Computed values

We ran PBEsol on the (001) surface of FeB-type YNi in Pnma (11.0 Å film) and found that its work function is 3.2 eV.

When C substituting for N (site 3 of 6) in trigonal ordered Ga<sub>0.5</sub>Al<sub>0.5</sub>N in P3m1 (substitution level 1/24) is calculated with PBEsol (remark: doubtful: the moment doesn't fit the electron count, so bands are partly filled on this k-mesh), the computed widest gap near the Fermi level is 2.232 eV and the computed gap between filled and empty levels is 0.000 eV.

When tetragonal NiTc in P4/mmm is calculated with AM05, the resistivity times mean free path, ρλ (along c) is 4.780 10⁻¹⁶ Ω m².

When the monoclinic Ge<sub>2</sub>NPO (010) surface in Cc (12.4 Å thick film) is calculated with PBEsol, the surface energy is 1.0 J/m2.

We ran PBE on a neutral Co vacancy in cubic Al<sub>2</sub>CoO<sub>4</sub> in Fd-3m (56-atom supercell, elemental reference states) (remark: doubtful: it includes the strain energy of another functional's geometry) and found that its formation energy is 1.7 eV.

We ran LDA on a nanosheet of hexagonal WS<sub>2</sub> in P6<sub>3</sub>/mmc (5-layer stack) and found that its computed band gap is 0.9 eV. Experiment gives WS2 (2H monolayer, P63/mmc) an optical gap of 1.95 eV (monolayer, film, 280 K, photoluminescence).

We ran r²SCAN on the ferroelectric TaLiO<sub>3</sub> (11-20) surface (5.2 Å thick film) and found that its computed smallest direct gap is 4.440 eV. Measurements on bulk TaLiO3 (R3c) find a smallest direct gap of 4.9 eV (298 K).

When As substituting for Ge in cubic Y<sub>4</sub>Ge<sub>3</sub> in I-43d (dopant: As, 16.7%) is calculated with LDA, the density of states within about 0.4 eV of the Fermi level is 0.574 states/eV per atom.

We ran PET-MAD-S 1.6 (machine-learned potential) on monoclinic MoNbTa<sub>4</sub>C<sub>6</sub> in Cm (remark: doubtful: the cell and its end members may not have kept one structure) and found that its energy of mixing from Ta2MoC3 and Ta2NbC3 in the C2/m structure is 2.867 meV/atom.

We ran PBEsol on the rhombohedral ordered AlP<sub>0.5</sub>Sb<sub>0.5</sub> (11-20) surface in R3m (4.1 Å thick film) and found that its electron affinity is 3.8 eV.

We ran PBE+D3(BJ) on a nanosheet of hexagonal ordered In<sub>0.5</sub>Ga<sub>0.5</sub>Se in P6<sub>3</sub>mc (1-layer) (remark: doubtful) and found that its electron affinity is 4.4 eV.

We ran PBE0 on Ga6P3Sb2As in C2 (remark: doubtful: it includes the strain energy of another functional's geometry) and found that its energy of mixing from Ga2PSb and Ga2PAs in the P-4m2 structure is 4.445 meV/atom.

We ran SevenNet-0+D3(BJ) (machine-learned potential) on BaSeS in Cc and found that its volume is 31 Å³/atom.

When TiTaGeSi3 in C2 is calculated with PBE, the lattice constant a is 4.873 Å, the lattice constant b is 8.431 Å, the lattice constant c is 4.973 Å, the density is 7.177 g/cm³, the mean distance to the nearest neighbour is 2.570 Å and the β of the conventional cell is 119.1 °.

We ran PBEsol on monoclinic In<sub>8</sub>SbPAs<sub>6</sub> in Cm (remark: doubtful: it includes the strain energy of another functional's geometry) and found that its formation energy is -0.2 eV/atom.

When the (11-20) surface of WC-type MoN in P-6m2 (5.7 Å film) is calculated with PBE, the mean distance to the nearest neighbour is 2.091 Å, the distance between the film's outermost nuclei is 4.155 Å and the shortest distance between two atoms is 2.060 Å.

We ran r2SCAN+SOC on a neutral vacancy on the thorium sublattice (VTh) in thorium copper hydride ThCu₂H₂ in P6/mmm, no. 191 (30-atom cell) and found that its density of states within about 0.4 eV of the Fermi level is 0.374 states/eV per atom.

We ran r2SCAN+rVV10 on a nanosheet of monoclinic Ge<sub>2</sub>SiP<sub>3</sub> in Cm (1-layer) (remark: doubtful: it includes the strain energy of another functional's geometry) and found that its formation energy is 0.0 eV/atom.

When the (100) surface of ZnO in P42/mnm (5.6 Å film) is calculated with PBE, the surface energy is 0.5 J/m2.

We ran RPBE on a nanosheet of NbSSe (remark: doubtful) and found that its density of states within about 0.4 eV of the Fermi level is 0.685 states/eV per atom.

We ran WC on Br substituting for Te in tetragonal Cu<sub>2</sub>Li<sub>2</sub>SeTe in P4mm (substitution level 1/4) (remark: doubtful: it includes the strain energy of another functional's geometry) and found that its substitution energy is 0.2 eV.

We ran PET-OMat-S (machine-learned potential) on a neutral Ge vacancy (site 1 of 3) in monoclinic ordered Ge<sub>0.375</sub>Si<sub>0.625</sub> in Pm (32-atom supercell, Ge-rich conditions) and found that its formation energy is 3.2 eV.

We ran r²SCAN on In substituting for Sn (site 4 of 5) in trigonal Sn<sub>5</sub>Si in P-3m1 (substitution level 1/30) and found that its computed gap between filled and empty levels is 0.000 eV.

We ran PBE on Zr substituting for Hf (site 4 of 5) in trigonal NbHf<sub>5</sub>CN<sub>5</sub> in P3m1 (substitution level 1/15) and found that its density of states within about 0.4 eV of the Fermi level is 0.301 states/eV per atom.

We ran PBEsol on the zinc-blende CdSe (110) surface in F-43m (11.0 Å thick film) and found that its computed band gap is 1.1 eV. In experiments on bulk CdSe (sphalerite, F-43m), the band gap is 1.7 eV (300 K, direct).

We ran LDA on KNaTaNbO6 in Pmmm and found that its volume is 12 Å³/atom.

We ran SCAN on Se substituting for N (next to 3 Hf and 3 Zr) in rhombohedral Zr<sub>2</sub>Hf<sub>2</sub>CN<sub>3</sub> in R3m (substitution level 1/12) and found that its density of states within about 0.4 eV of the Fermi level is 0.271 states/eV per atom.

We ran PBEsol on a slab cut parallel to the (010) plane of Ta<sub>2</sub>O<sub>5</sub> (approximately 13 Å thick) and found that its computed smallest direct gap is 1.911 eV.

We ran PBEsol on a slab cut parallel to the (11-20) plane of Li (~8 Å thick, outermost Li replaced by Sc) and found that its density of states within about 0.2 eV of the Fermi level is 1.988 states/eV per atom.

When the FeB-type PtY (010) surface in Pnma (6.7 Å thick film) is calculated with PBEsol, the computed band gap is 0.0 eV.

When monoclinic GeSi<sub>2</sub>C<sub>2</sub>Sn in Cm is calculated with MS2, the density of states within about 0.4 eV of the Fermi level is 0.158 states/eV per atom.

We ran PBEsol on the monoclinic Al<sub>5</sub>Cu (001) surface in P2/m (20.0 Å thick film) (remark: doubtful: it includes the strain energy of another functional's geometry) and found that its surface energy is 0.9 J/m2.